How well do first-principles methods describe NaBC6H3F5 (P21)?

### Volume
| source | value | notes |
|---|---|---|
| measured | 11.77 Å³/atom | 173 K, diffraction |
| r2SCAN+rVV10 | 10.82 Å³/atom | calculated |